DFT results

r2SCAN gives a Ga atom (bonded to 5 O; 3.15 Å from the defect) at an O vacancy holding two H (charge 0; as two H on metals; the missing O was bonded to 1 In and 3 Ga; nearest metals Ga at 2.1 Å, Ga at 2.1 Å, In at 2.3 Å, Ga at 2.8 Å and In at 3.5 Å) in amorphous In-Ga oxide (In:Ga = 1:5) (remark: such values missed their lab check; a learned potential made the glass) a ⁷¹Ga NMR quadrupolar coupling parameter C_Q of 11.2 MHz and an asymmetry parameter of the nuclear quadrupole interaction of 0.72.

r2SCAN ΔSCF predicts that the rhenium interstitial in Si (charge +1, atom: Si with 4 Si at 2.34 to 2.40 Å and 1 Re at 2.43 Å, 2.4 Å from the defect) (remark: such values missed their lab check; one k-point can split like atoms by about 0.3 eV; the frozen core may make Si's shifts 10 to 20% too large) has a Si 2p core-level shift (CLS) referenced to the ideal bulk crystal of 0.70 eV, a Si 2p initial-state CLS vs. defect-free bulk of 0.86 eV and a ΔEB(Si 2p) due to final-state effects (vs. the pristine host) of -0.16 eV.

r2SCAN+rVV10 gives antipolar orthorhombic (Pbca) ZrO2 with In on 6.25% of the cation sites and Ta on 6.25% of the cation sites (stress-free, one quasi-random Zr28In2Ta2O64 cell) a mean In charge state from Bader partitioning, positive for electron loss of 2.04 e, a mean Zr charge state from Bader partitioning, positive for electron loss of 2.69 e, a mean Ta charge state from Bader partitioning, positive for electron loss of 3.04 e and a mean O charge state from Bader partitioning, positive for electron loss of -1.34 e.

HSE06 at r2SCAN's lattice predicts that Zr on Si's site next to interstitial H in α-quartz SiO2 (P3221) (charge -1, C1 symmetry, local vibrational mode: the highest of 4, mainly a stretch of Zr-H) has a vibrational wavenumber in the harmonic approximation using a cell with 72 sites and a single k point of 1609 1/cm.

r2SCAN+rVV10 gives the band of the antisymmetric C-H stretch of CH3 bonded to Si (6 modes per cell) at the reacting site after the step O-H* + SiMe3(NMe2) → O-SiMe3* + HNMe2 on amorphous Al2O3 with 7.2 OH per nm² (1.1 nm² cell) (remark: one small patch, and a learned potential made the glass; the product may have lower forms) a mean internuclear distance r of the bonds taking part in the stretch of 1.095 Å and a Cartesian interatomic force constant along the bond of 29.8 eV/Å².

r2SCAN-D4/SMD//B3LYP-D4 with no outer waters gives the aqueous conversion of [Zr(O2)(OH)2(H2O)2] (roughly trigonal prismatic, singlet, ligand bound by 2 O) to [Zr(HO2)(OH)3(H2O)] (octahedral, singlet, ligand bound by 1 O and 1 OH, protonated at coordinated O) (balanced by liquid water; ligand, in any protonation state: peroxide) (remark: not checked against measurements) a ΔG⦵ at 25 °C of 12.2 kJ/mol.

harmonic transition-state theory on optB88-vdW//rev-vdW-DF2 predicts that *SiCl3OCH(CH2N(CH3)2)(CH3) dissociation to *dmap + *SiCl3 on the Si termination of NiSi2(111) (dmap: 1-dimethylamino-2-propoxide) (remark: the same calculation in rev-vdW-DF2 missed its lab check on barriers; a lower path, on which other bonds change too, may exist; only an estimate, as no saddle converged) has a log10 kf(200 °C) in s⁻¹ of -3.0, a log10 kf(300 °C) in s⁻¹ of -0.3, a log10 kf(400 °C) in s⁻¹ of 1.5, a log10(k_rev/s⁻¹) at 300 °C, per site at unit coverages of -6.9 and a log10 γ at 300 °C, γ = reaction probability per gas-surface collision of -8.8.

scalar-relativistic PBE0 gives a free pair of neutral bromine and yttrium atoms (unrestricted formalism, lowest electronic state obtained) (remark: unlike r2SCAN's) a number of unpaired electrons (nα − nβ) at r = 1 Å of 0.00 and a number of unpaired electrons (nα − nβ) at r = 1.4 Å of 0.00.

CCSD(T)//ωB97X-D3(BJ) gives the gas-phase dissociative electron attachment e⁻ + YCl2(OMe) → YCl(OMe)⁻ + Cl (remark: not checked against measurements) a minimum energy thermochemically required for the reaction at 0 K of 4.03 eV.

RPBE gives L12 Al3Zr (Pm-3m) a cell length a of 4.1318 Å. Experimentally, it has a = 4.08 Å.

transition-state theory on r2SCAN+rVV10 (no better than guessing on published processes) gives the initial uptake of Si2H6 with no inhibitor on bare Si(100), with buckled dimers (p(2×2)) versus methylated amorphous SiO2 (a model of SiOCH), with 2.8 Si-CH3 and 1.4 OH per nm² (10 Pa precursor partial pressure) (remark: this method missed its lab check on sticking probabilities; first steps on ideal surfaces, not a film's selectivity; one patch of a glass that a learned potential made; the slab may have a lower form; this approach missed its lab check on selectivity) a base-10 logarithm of the relative uptake rate on bare silicon versus SiOCH at 400 °C of 11.5.

transition-state theory on r2SCAN+rVV10 gives the etch step (*Si)GeF3 + HF(g) → *SiH + GeF4(g) (HF breaking the last Ge-Si back bond; once the site has reacted with 2 HF) on Si0.5Ge0.5(100)-(2×1) slab with every dimer atom bonded to a single H (Ge site with initial d(Ge–F) = 1.72, 1.74, 1.74 Å and d(Ge–Si) = 2.39 Å, 1.22 nm² supercell) (remark: this method missed its lab check on barriers; a lower path may exist; one random arrangement of the alloy) a base-10 logarithm of the forward rate per unoccupied site in s⁻¹, from the gas at 1 Torr, 25 °C of -22.5, a base-10 logarithm of the forward rate per unoccupied site in s⁻¹, from the gas at 1 Torr, 250 °C of -11.8, a base-10 logarithm of the forward rate per unoccupied site in s⁻¹, from the gas at 1 Torr, 600 °C of -5.9, a log10 of the first-order rate constant in s⁻¹ for reaction of the adsorbed reactant at 25 °C of -19.3, a log10 of the first-order rate constant in s⁻¹ for reaction of the adsorbed reactant at 250 °C of -5.8 and a log10 of the first-order rate constant in s⁻¹ for reaction of the adsorbed reactant at 600 °C of 1.3.

scalar-relativistic LDA predicts that an isolated pair of neutral In and Pt atoms (lowest electronic state found, relative to the separate atoms) (remark: not checked against measurements; lacks spin-orbit coupling, which matters here) has an E_int at R = 1.1 Å of 191.2 eV, an E_int at R = 1.2 Å of 122.7 eV, an E_int at R = 1.3 Å of 78.62 eV, an E_int at R = 1.4 Å of 49.36 eV, an E_int at R = 1.5 Å of 29.98 eV and an E_int at R = 1.6 Å of 17.30 eV.

binary-encounter-Bethe (BEB) theory on Hartree-Fock orbitals with an ωB97M-V threshold gives gaseous HfCl3(NEtMe) (name: trichloro(ethylmethylamido)hafnium) (remark: not checked against measurements; Hartree-Fock's electronic state may differ from DFT's) an electron-impact ionisation rate coefficient for Maxwellian electrons at kT = 2 eV of 3.8e-16 m³/s, an electron-impact ionisation rate coefficient for Maxwellian electrons at kT = 3 eV of 3.5e-15 m³/s, an electron-impact ionisation rate coefficient for Maxwellian electrons at kT = 5 eV of 2.6e-14 m³/s and an electron-impact ionisation rate coefficient for Maxwellian electrons at kT = 10 eV of 1.4e-13 m³/s.

ωB97M-V//ωB97X-D3(BJ) gives the product-side complex on the gas-phase ligand-exchange pathway from RuOF4 + Al(CH3)3 to RuO(CH3)F3 + Al(CH3)2F (multiplicity: singlet) (remark: not checked against measurements) an enthalpy relative to the separated reactants at 298 K of -344.1 kJ/mol.

r2SCAN predicts that InSb (F-43m) (under [111] uniaxial tensile stress) has a tensile stress (true) at 1% extension of 0.72 GPa, a tensile stress (true) at 2.5% extension of 1.78 GPa, a tensile stress (true) at 5% extension of 3.46 GPa, a tensile stress (true) at 7.5% extension of 5.00 GPa, a tensile stress (true) at 10% extension of 6.29 GPa and a tensile stress (true) at 12.5% extension of 7.30 GPa.